LDA run on A15 Ta₃Au finished: volume = 17 Å³ per atom [experiment: volume 17.78 Å³/atom (diffraction)]
r2SCAN run on V (vanadium) (space group Im3̄m, No. 229) finished: volume = 13 Å³ per atom [experiment: volume 13.78 Å³/atom (diffraction)]
bond-order (force field) run on ZnTe (zinc telluride), +3% [111] uniaxial strain finished: volume = 28 Å³ per atom [experiment: unstrained ZnTe (F-43m): volume 28.08 Å³/atom (diffraction)]
WC run on rock-salt NaF (space group Fm-3m), +1% biaxial strain in the (001) plane finished: volume = 13 Å³ per atom [experiment: unstrained NaF (Fm-3m): volume 12.44 Å³/atom (303 K, diffraction)]